First-principles data

Compound	Symmetry	Case	Theory	Remark	Result	observed
RbLi₂BrCl₂	Immm	+0.8% strain applied along the [010] axis	DFT-LDA	-	computed lowest direct bandgap 4.865 eV	-
tetragonal pentamolybdenum trisilicide	I4/mcm	+0.75% strain applied along the [110] axis	PET-OMat-S (machine-learned potential)	-	strain energy per atom 0.804 meV atom⁻¹; applied uniaxial stress (σ > 0 for tension) 2.418 GPa	-
Ba₃Bi₂O₇	I4/mmm	-	MACE-MPA-0 (machine-learned potential)	-	softest optical mode frequency at q = 0 (negative if unstable) 21.09 1/cm	-
ZrSi₃C₄	Amm2	-	GGA-PBEsol	without LO-TO splitting	highest phonon wavenumber at q = 0 (without LO–TO splitting) 825 1/cm	-
La₂Sc₄As₂S	Cm	-	HSE	-	volume 24 Å3/atom	-
Cd₂Zn₅S₇	R3m	-	GGA-PBEsol	-	harmonic average of the effective mass of holes over crystal directions 0.438 m0	-
germanium tetrafluoride	Fdd2	-	vdW-DF2	-	volume 16 Å3/atom	GeF4 (I-43m): volume = 16.50 Å³/atom (diffraction)
CaMgAl2O5	Cm	-	GGA-PBEsol	-	average Mg-site bond length (8 nearest neighbors) 2.381 Å	-
C20H14MnO10	P-1	-	LDA+U	-	maximum spin magnetic moment on a single atom 4.583 μ_B	-
W₃Pd₂	I4/mmm	under biaxial strain of +2% in the (110) plane	EAM (force field)	-	strain energy per atom 2.209 meV atom⁻¹; average in-plane stress (σ_xx + σ_yy)/2 (tensile > 0) 0.453 GPa	-
Co₃Si	P6₃/mmc	+1% strain applied along the [0001] axis	GGA-PBEsol	-	average DOS within approximately ±0.2 eV of the Fermi level 1.118 states/eV per atom; strain energy per atom 1.387 meV atom⁻¹; applied uniaxial stress (σ > 0 for tension) 4.403 GPa	-
NbVI₆	P3̄1m	-0.75% strain applied along the [112̄0] axis	r2SCAN+D3(BJ)	-	volume 36 Å3/atom	-